DFT results

cubic ZnS by DFT-r2SCAN => average volume per atom 19.6 Å3/atom; vs expt.: volume 20.51 Å³/atom (diffraction)